DFT results

MnCoPdNi [Pmm2, No. 25] | LDA | magnetic moment per atom: 1.52 μB/atom
Ba3FeN3 [P63/m] | SCAN | largest local magnetic moment (spin contribution): 1.705 μ_B
Janus SnSSe [P3m1, No. 156], (0001) in-plane biaxial strain of +1.5% | LDA (VWN) | electron effective mass: 0.29 m0
MgZrAgTl [F-43m, No. 216] | PET-OMat-S (machine-learned potential) | vL (polycrystal): 3.471 km/s | transverse acoustic velocity vT in polycrystalline form: 1.567 km/s | Debye temperature ΘD from the average sound velocity: 190.2 K
Na2S (sodium sulfide) [Pnma, No. 62] | PBE+D4 | total energy with respect to the P63/mmc structure: -58.69 meV/atom
CaLa3As3S [P-6m2, No. 187] | RPBE | electron effective mass: 0.61 m0
CsRbLi4Cl6 [C2/m, No. 12] | GGA-PBE | hole effective mass (harmonic mean over directions): 1.249 m0
Mo3Ga [Pm-3n], on the lattice of V3Ga | GGA-PBE | density of electronic states g(E) within roughly 0.2 eV on either side of the Fermi level: 0.387 states/eV per atom
YSc3InN5 [Imm2, No. 44] | r²SCAN | length of lattice vector a: 3.272 angstrom | length of lattice vector b: 4.654 angstrom | c lattice constant: 16.27 angstrom | ρ_calc: 5.480 g cm⁻³ | average nearest-neighbor distance: 2.269 angstrom | smallest first-neighbour distance of nitrogen: 2.213 angstrom
NaScBi2Sb2 [Pm, No. 6] | r²SCAN | formation energy per atom: -0.36 eV atom⁻¹
MgMo4Al [C2/m], +2.4% biaxial strain in the (001) plane, other dimensions held | r²SCAN | average nearest-neighbor distance: 2.708 angstrom | smallest first-neighbour distance of magnesium: 2.907 angstrom | longest Mg–X distance (X = first-shell neighbor): 3.335 angstrom
Pb3ZrSn2O9 [P-3m1, No. 164] | GGA-PBE | V/N: 14.3 Å3/atom
Li4Fe3NiO8 [R-3m, No. 166], (0001) in-plane biaxial strain of -3.6% | GGA-PBEsol | V/N: 7.7 Å3/atom
KLaTiO4 [P4/nmm, No. 129] | GGA-PBEsol | electron effective mass: 0.80 m0
GeHfO4 [Cmmm, No. 65] | PBE0@PBE | calculated energy band gap: 4.17 eV
Ba2TiMoO6 [P4/mmm, No. 123] | GGA-PBE | density of electronic states g(E) within roughly 0.2 eV on either side of the Fermi level: 0.280 states/eV per atom
ordered In0.5Al0.25Ga0.25N [Pm, No. 6] | SevenNet-l3i5 (machine-learned potential) | V/N: 13.5 Å3/atom
CdSnP2 (cadmium tin phosphide) [P3m1, No. 156], uniaxially strained by +1.5% along [11-20] | WC | density of electronic states g(E) within roughly 0.2 eV on either side of the Fermi level: 0.166 states/eV per atom | average Fermi velocity: 2.890 10⁵ m/s
GaAlO3 [R3c, No. 161] | HSE06@PBE | calculated energy band gap: 5.31 eV [observed: GaAlO3 (alloy, R-3c): band gap 6.45 eV (film, XPS energy-loss onset)]
Li2TaNbO6 [R-3] | CHGNet 0.3.0 (machine-learned potential) | G_VRH: 77.02 GPa | E_Hill: 192.0 GPa | C11: 220.8 GPa | C12: 54.83 GPa | C13: 91.80 GPa | C33: 219.7 GPa
SnZrO3 [R3m, No. 160], (0001) in-plane biaxial strain of +0.5% | GGA-PBEsol | strain energy: 0.529 meV/atom | average in-plane normal stress (+ tensile, − compressive): 1.321 GPa
Heusler LiAg2Sn | GGA-PBE | density of electronic states g(E) within roughly 0.2 eV on either side of the Fermi level: 0.240 states/eV per atom | average Fermi velocity: 11.60 10⁵ m/s | G_VRH: 16.64 GPa | E_Hill: 45.66 GPa | C11: 65.15 GPa | C12: 56.52 GPa
ordered InTe0.5Se0.25S0.25 [P3m1, No. 156], (0001) in-plane biaxial strain of -4.5% | PBE+D3(BJ) | hole effective mass (harmonic mean over directions): 0.273 m0 | average in-plane normal stress (+ tensile, − compressive): -3.627 GPa
BaSr2Hf3O9 [P-3m1] | r²SCAN | electron effective mass: 0.48 m0
NaCuPdH4 [I-4m2, No. 119] | SCAN (remark: doubtful) | density of electronic states g(E) within roughly 0.2 eV on either side of the Fermi level: 0.042 states/eV per atom
Cd2HgS3 [I-4m2, No. 119], (001) in-plane biaxial strain of -2% | PET-OMat-S+D3(BJ) (machine-learned potential) | V/N: 25.2 Å3/atom
ZrS2 (zirconium disulfide), nanosheet, biaxially strained in plane by +2% | r²SCAN | calculated minimum direct band gap: 2.055 eV
ordered PbZr0.5Ti0.5O3 [Pmm2, No. 25] | GGA-PBE | formation energy per atom: -2.41 eV atom⁻¹
ordered In0.25Ga0.75As0.75Sb0.25 [Amm2, No. 38] | SevenNet-0 (machine-learned potential) | formation energy per atom: -0.26 eV atom⁻¹
TiMo3N4 [P-6m2, No. 187], uniaxially strained by -0.8% along [11-20] | MACE-MPA-0 (machine-learned potential) | V/N: 9.9 Å3/atom
ordered Sn0.5Ge0.25Si0.25O2 [Pmmm, No. 47], (100) in-plane biaxial strain of -1% | GGA-PBE | hole effective mass (harmonic mean over directions): 1.623 m0 | strain energy: 2.262 meV/atom | average in-plane normal stress (+ tensile, − compressive): -3.082 GPa
1T-hafnium disulfide | HSE | calculated energy band gap: 1.62 eV [observed: band gap 1.99 eV (1T, CdI2-type, 300 K, optical absorption)]